How well do first-principles methods describe C5H10F6N2O4S2 (P21/c)?

Volume: calculated: SevenNet-0+D3(BJ) (machine-learned potential) 10.43 Å³/atom; rVV10 10.72 Å³/atom | expt.: 11.18 Å³/atom (133 K, diffraction)